Calculated properties

* ordered Si0.5Sn0.5 (P-6m2), +2.25% biaxial strain parallel to (0001), zero out-of-plane strain: hybrid DFT (HSE06) (remark: doubtful: the step to a band edge, which was taken from another method's bands, may not hold here) theoretical band gap E_g 0.38 eV
* strontiofluorite (SrF2), (001) plane strained biaxially by -1.6%: HSE06@PBE theoretical band gap E_g 9.13 eV
* TiSiC2 (R3m): HSEsol theoretical band gap E_g 2.03 eV
* InTiAlP3 (P3m1): RPBE theoretical band gap E_g 0.00 eV
* cubic InP (F-43m), (001) plane strained biaxially by +1.5%: vdW-DF-C09 theoretical band gap E_g 0.34 eV; vs measured: InP (F-43m): band gap 1.3 eV (p-type)
* zinc-blende BeSe (F-43m), at 20 GPa: hybrid DFT (HSE06) theoretical band gap E_g 3.00 eV; vs measured: BeSe (F-43m) at ambient pressure: band gap 4.2 eV
* ZnCa2N2 (I4/mmm): HSE06@PBE theoretical band gap E_g 1.83 eV; vs measured: band gap 1.6 eV (crystalline ZnCa2N2, powder)
* SnAgMgLi (F-43m): LDA (VWN) theoretical band gap E_g 0.00 eV
* wurtzite ZnTe (P63mc), +2.4% uniaxial strain along [0001], other dimensions held: DFT (LDA) theoretical band gap E_g 1.19 eV; vs measured: ZnTe (P63mc): band gap 2.3 eV (nanostructure, micro-photoluminescence of single nanowires at room temperature)
* VMoC (P3m1), in the TaVC lattice: DFT-PBEsol theoretical band gap E_g 0.00 eV; vs measured: unstrained VMoC (hexagonal): band gap 0 eV (a metal, no gap)
* WAlCN (P3m1): DFT (LDA) theoretical band gap E_g 0.00 eV
* rock-salt MgS: HSE06@PBE theoretical band gap E_g 3.90 eV
* BiNaS2 (R-3m): mBJ theoretical band gap E_g 2.31 eV; vs measured: BiNaS2 (alloy, Fm-3m): band gap 1.4 eV (nanostructure, optical absorption)
* TiWRuC (P-6m2): DFT-PBEsol theoretical band gap E_g 0.00 eV
* zinc-blende BP (F-43m), ε_[111] = -3%, uniaxial: DFT-PBE theoretical band gap E_g 0.91 eV; vs measured: unstrained BP (F-43m): band gap 2.2 eV (powder, optical spectroscopy)
* fluorite-type SrCl2 (Fm-3m), at 4.5 GPa: GW (G0W0@LDA) (remark: doubtful: the step to a band edge, which was taken from another method's bands, may not hold here) theoretical band gap E_g 7.99 eV; vs measured: SrCl2 (Fm-3m) at ambient pressure: band gap 7.5 eV
* ordered Mg0.5Zn0.5Se (R-3m): DFT (r2SCAN) theoretical band gap E_g 0.85 eV
* AuCs (Pm-3m): PBE+SOC theoretical band gap E_g 0.80 eV; vs measured: optical gap 2.6 eV (optical absorption)
* GaBAs2 (R3m): DFT-PBE theoretical band gap E_g 0.21 eV
* B3 AlAs: HSE06@PBE theoretical band gap E_g 2.09 eV; vs measured: band gap 2.13 eV (zincblende, 300 K, indirect)
* cubic TaKO3, (001) plane strained biaxially by +2.4%: PBE0@PBE theoretical band gap E_g 4.45 eV; vs measured: unstrained TaKO3 (Pm-3m): band gap 3.5 eV (powder, diffuse reflectance)
* ordered Cd0.5Zn0.5S (P-4m2), in the CdZnSe2 lattice: WC theoretical band gap E_g 0.94 eV
* PdSr (Cmcm): DFT (LDA) theoretical band gap E_g 0.00 eV
* antifluorite Na2S (Fm-3m), +2% biaxial strain in the (001) plane: GW (G0W0@PBEsol) theoretical band gap E_g 4.07 eV